Computed values

We ran r2SCAN+DMFT at 600 K with a fixed double counting, paramagnetic on G-phase Ta6Co16Ge7 and found that its charge gap of the paramagnetic DMFT solution is 0.0 eV, its DFT+DMFT mass enhancement factor is 1.38, its Sommerfeld constant per formula unit calculated within DMFT is 93.4 mJ/(mol K²), its instantaneous local moment from dynamical mean-field theory is 1.397 μB and its DMFT local moment m_loc on long timescales is 0.21 μB. When monoclinic Ho5Re2O12 (holmium rhenium oxide) (C2/m, no. 12) is calculated with r2SCAN meta-GGA (remark: 4f moments left out; the magnetic order is undecided), the total magnetic moment per atom is 0.05 μB per atom. In the lab, CaTe (Fm-3m) shows an optical gap of 4.1 eV. We ran HSE06 hybrid DFT on rock-salt CaTe (Fm-3m) and found that its theoretical band gap Eg is 2.29 eV. We ran HSE06 hybrid DFT on Sr3La(CN2)2F5 (Cm) and found that its theoretical smallest direct gap is 5.63 eV, its mass per unit volume is 4.41 g cm⁻³ and its ΔE vs. competing phases is 17 meV atom⁻¹. Measurements on CuAl2 (I4/mcm) find a band gap of 0 eV (Al2Cu type, a metal, no gap). When khatyrkite (CuAl2) is calculated with r2SCAN meta-GGA, the theoretical band gap Eg is 0.00 eV. We ran r2SCAN meta-GGA on a (010) slab of triclinic CuV2O6 (copper vanadium oxide) (P-1, no. 2) (remark: perhaps lowered by a distortion) and found that its surface energy is 0.58 J m-2. When tetragonal Tl2MnSnTe4 (thallium manganese tin telluride) (I-42m, no. 121) is calculated with r2SCAN+rVV10, the modulus of rigidity (G) is 15 GPa and the elastic modulus is 37 GPa. When rhombohedral intermetallic MnPd4Al3 (R-3m, no. 166) is calculated with r2SCAN meta-GGA, the formation enthalpy is -0.81 eV atom⁻¹. We ran r2SCAN meta-GGA on a (211) slab of tetragonal LiAlTiO4 (lithium aluminum titanium oxide) (P4322, no. 95) and found that its surface energy is 1.50 J m-2. When trigonal intermetallic AgZnAl (P3m1, no. 156) is calculated with r2SCAN meta-GGA, the bulk modulus B0 is 97 GPa. We ran r2SCAN+rVV10 on the tetragonal CuGa2AsS2(001) surface (I-4m2, no. 119) and found that its surface energy is 0.57 J m-2. We ran r2SCAN meta-GGA on tetragonal K2ZnSiTe4 (I-42m, no. 121) and found that its volume is 32.2 A^3/atom. We ran r2SCAN meta-GGA on elpasolite Rb2KGaF6 (Fm-3m) and found that its bulk modulus B0 is 43 GPa. When NaV2O5 (α', Pmn21) is measured, the density is 3.42 g/cm³ (directly measured density). We ran r2SCAN meta-GGA on α′-NaV2O5 and found that its mass per unit volume is 3.50 g cm⁻³, its ΔE vs. competing phases is -17 meV atom⁻¹ and its atomisation energy per atom is 5.65 eV atom⁻¹. When orthorhombic Sr3Ni7N4 (strontium nickel nitride) (Immm, no. 71) is calculated with r2SCAN meta-GGA, the volume is 15.8 A^3/atom. When trigonal InGeTe3 (P-31m, no. 162) is calculated with r2SCAN+rVV10, the modulus of rigidity (G) is 15 GPa and the elastic modulus is 39 GPa. When hexagonal Hf2InB (hafnium indium boride) (P63/mmc, no. 194) is calculated with r2SCAN meta-GGA, the modulus of rigidity (G) is 72 GPa and the elastic modulus is 177 GPa. We ran r2SCAN meta-GGA on monoclinic CaLaMgTaO6 (Pc, no. 7) and found that its formation enthalpy is -3.40 eV atom⁻¹. We ran r2SCAN meta-GGA on tetragonal Ag2AlBO4 (I-4, no. 82) and found that its formation enthalpy is -1.86 eV atom⁻¹. When the (10-12) surface of Mg2ZnAs2 (P3m1) is calculated with r2SCAN meta-GGA, the surface energy is 0.62 J m-2. When tetragonal Th2SiN2 (I4/mmm, no. 139) is calculated with r2SCAN meta-GGA, the mass per unit volume is 8.20 g cm⁻³, the ΔE vs. competing phases is 181 meV atom⁻¹, the atomisation energy per atom is 6.53 eV atom⁻¹ and the density of states at the Fermi level is 0.31 per eV per atom. When orthorhombic intermetallic Ti2Fe3Pt3 (Pmmm, no. 47) is calculated with r2SCAN meta-GGA, the volume is 14.0 A^3/atom. We ran r2SCAN+rVV10 on orthorhombic RbHo2Cu3S5 (rubidium holmium copper sulfide) (Cmcm, no. 63) and found that its bulk modulus B0 is 65 GPa. When orthorhombic Sn3SbTe2 (Pnma, no. 62) is calculated with r2SCAN+rVV10, the modulus of rigidity (G) is 25 GPa and the elastic modulus is 64 GPa. We ran r2SCAN meta-GGA on orthorhombic Hg2BeTe3 (mercury beryllium telluride) (Imm2, no. 44) and found that its modulus of rigidity (G) is 19 GPa and its elastic modulus is 51 GPa. We ran r2SCAN meta-GGA on orthorhombic Y2Rh3Ge5 (yttrium rhodium germanide) (Ibam, no. 72) (remark: the magnetic order is undecided) and found that its total magnetic moment per atom is 0.01 μB per atom. We ran r2SCAN+rVV10 on tetragonal Nb3Se2 (niobium selenide) (I4/mmm, no. 139) and found that its formation enthalpy is -0.72 eV atom⁻¹. We ran r2SCAN meta-GGA on tetragonal Sr2Ta5O9 (strontium tantalum oxide) (P4/mmm, no. 123) and found that its volume is 12.9 A^3/atom. When monoclinic SrLaZnRuO6 (Pc, no. 7) is calculated with r2SCAN meta-GGA, the bulk modulus B0 is 156 GPa. When C15 HfCo2 is calculated with r2SCAN meta-GGA, the modulus of rigidity (G) is 90 GPa and the elastic modulus is 233 GPa. We ran r2SCAN meta-GGA on the (10-13) surface of SnSiTe3 (P-31m) and found that its vacuum work function is 5.06 eV. When Co21In2B6 (Fm-3m) is calculated with r2SCAN meta-GGA, the volume is 10.1 A^3/atom.